First-principles data

Within r2SCAN+rVV10, Ge2Sn2TeSSe2 (Cm) (at 2 GPa) is found to have an average volume per atom of 24.5 Å3/atom.

Within PBEsol, rhombohedral Fe<sub>6</sub>Si (R-3m) (at 5 GPa) is found to have an average volume per atom of 10.5 Å3/atom.

trigonal MoHf<sub>2</sub>SiC<sub>4</sub> (P3m1) (P3m1 order with 20% unlike pairs) was studied in PET-MAD-S 1.6 (machine-learned potential), where its average volume per atom equals 13.7 Å3/atom.

Within LDA, cubic AgPd<sub>4</sub>La (F-43m) is found to have an average volume per atom of 17.3 Å3/atom.

Within PET-OMAD-S (machine-learned potential), Zr3TiO8 (P-43m) (at 2.5 GPa) is found to have an average volume per atom of 10.6 Å3/atom.

Within r2SCAN, orthorhombic PtHfGe (Pnma) is found to have an average volume per atom of 16.8 Å3/atom.

Within PET-OMat-S (machine-learned potential), orthorhombic HfAu<sub>2</sub>Cs<sub>2</sub>Se<sub>4</sub> (C222) is found to have an average volume per atom of 32.2 Å3/atom.

Within PBEsol, MgIrCuZn (Pmmm) is found to have an average volume per atom of 13.6 Å3/atom.

Within HSE06, rhombohedral GaPd<sub>6</sub>Ba<sub>2</sub>As (R-3m) is found to have an average volume per atom of 22.1 Å3/atom.

Within r2SCAN+rVV10, orthorhombic CuAg<sub>2</sub>Li<sub>3</sub> (Amm2) is found to have an average volume per atom of 15.0 Å3/atom.

Within HSE06, beta-cristobalite SiO<sub>2</sub> (I-42d) (-1.2% biaxial strain in the (100) plane) is found to have an average volume per atom of 15.1 Å3/atom. Experimentally, unstrained SiO2 (P3121) has a volume of 12.58 Å³/atom (diffraction).

Within SOGGA, cubic SnAlCa<sub>6</sub>O<sub>2</sub> (Fm-3m) (+3% biaxial strain in the (001) plane) is found to have an average volume per atom of 22.4 Å3/atom.

Within SOGGA, orthorhombic Sn<sub>2</sub>CdSe<sub>3</sub> (Immm) is found to have an average volume per atom of 24.7 Å3/atom.

Within HSE03, orthorhombic Ni<sub>3</sub>W (Pmmn) is found to have an average volume per atom of 11.5 Å3/atom.

Within PBEsol, tetragonal Sn<sub>2</sub>IrRhBa (I-4m2) (+2.4% biaxial strain in the (100) plane) is found to have an average volume per atom of 24.0 Å3/atom.

Within HISS, orthorhombic Al<sub>3</sub>Ni<sub>3</sub>Ru<sub>2</sub>Si<sub>2</sub> (Amm2) is found to have an average volume per atom of 11.8 Å3/atom.